Computed values

Tb2CuGe3 (space group Fmmm), (111)-oriented surface by RPBE → energy of hydrogen adsorption with the revised Perdew–Burke–Ernzerhof (RPBE) functional -0.19 eV, CO adsorption energy (RPBE) -0.57 eV, ΔE(*H) − ΔE(*CO) (GGA-RPBE) 0.38 eV
Te4O9 (space group R-3), (0001)-oriented surface by r²SCAN+rVV10 → IP 6.9 eV
Fe5SiB2 (space group I4/mcm) by r2SCAN → max. atomic moment 2.57 Bohr magnetons, magnetization 1.67 T, magnitude of the spin polarization at the Fermi level 38 %, energy of the lowest non-ferromagnetic order relative to the ferromagnetic state 32 meV per magnetic atom [measured: saturation moment per atom = 1.133 μB (tetragonal Cr5B3 type, ceramic, 5 K, SQUID magnetometry)]
Sm2GaGe (space group P21/m) by r2SCAN → B0 75 GPa
VCuAl2 (space group P4/mmm) by r2SCAN → B0 124 GPa
LiLaPd2 (space group Pmmn) by r2SCAN → computed E_gap 0.0 eV
Sc7Al8TiF48 (space group R-3), (100)-oriented surface by r2SCAN → specific surface energy 0.8 J m⁻²
NiCoO3 (space group R-3) by r2SCAN → shear modulus G 112 GPa, elastic modulus 290 GPa
Pt15OsSe16 (space group Fmm2) by r2SCAN → volume 22 Å³ per atom
PbLa2Se4 (space group I-42d) by HSE06 → computed Eg^dir 2.53 eV [measured: PbLa2Se4 (I-43d): band gap = 1.26 eV (p-type)]
rutile germanium oxide (space group P42/mnm) by LDA → calculated density 6.33 g/cm3, energy relative to the most stable decomposition products -504 meV/atom [measured: density = 6.239 g/cm³ (α, tetragonal, 293 K)]
PrTiN2 (space group Pmmn), (101) surface by r2SCAN (remark: on (101), with the saddle 0.60 eV below the gas) → dissociative adsorption barrier of gas-phase NH3 (r2SCAN) 0.00 eV
CuGa2Te4 (space group I-42m), (116)-oriented surface by r2SCAN → specific surface energy 0.3 J m⁻²
Ba16Hf3Ti12SiO48 (space group I4mm), pH: 7 by a Pourbaix diagram (r²SCAN, with tabulated energies of ions and oxides) → ΔG_pbx (pH 7, 1.23 V) 0.21 eV/atom, fraction of non-O, non-H atoms dissolved or released as gas at pH 7 and 1.23 V 50 %, volume ratio of oxygen-containing solid products to the parent phase at pH 7 and 1.23 V 0.5
Tl2CdGeSe4 (space group I-42m) by r²SCAN+rVV10 → B0 32 GPa
Ti3InN (space group Pm-3m), (100) surface by r2SCAN (remark: on the Ti2N side of (100), with the saddle 0.34 eV below the gas) → dissociative adsorption barrier of gas-phase H2O (r2SCAN) 0.00 eV